First-principles data

HfTi2V6Mn3 (Immm), -2.4% equibiaxial strain in (001); DFT-r2SCAN; volume 13.2 Å³ per atom
VNO2F6 (Cmmm), at 1 gigapascals; vdW-DF2; volume 11.7 Å³ per atom
SiBr4 (I-42m); r2SCAN+D3(BJ); volume 33.9 Å³ per atom; vs lab value: SiBr4 (P21/c): volume = 33.91 Å³/atom (147 K, diffraction)
Pd3In (Pm-3m), -0.8% uniaxial strain along [110]; DFT-r2SCAN; volume 16.0 Å³ per atom
Hf2RuAu (Fm-3m); DFT (LDA); volume 17.4 Å³ per atom
AlSiSe (R-3m); r2SCAN+rVV10; volume 23.4 Å³ per atom
TbMnCoSi2 (I-4m2); PET-OMat-S (machine-learned potential); volume 15.3 Å³ per atom
ordered Zn0.5Hg0.5S (Pmn21), -1.5% equibiaxial strain in (001); DFT-HSE06; volume 23.7 Å³ per atom
LaZn3Si (Fmm2); DFT-r2SCAN; volume 18.7 Å³ per atom
WRu4Al3 (I4/mmm); MACE-MPA-0 (machine-learned potential); volume 14.0 Å³ per atom
Y2ZnIn (P4/mmm), [001] axis strained uniaxially by +2.4%; LAK; volume 25.9 Å³ per atom
Mg3Rh2Cu (P4/mmm); DFT-PBEsol; volume 14.7 Å³ per atom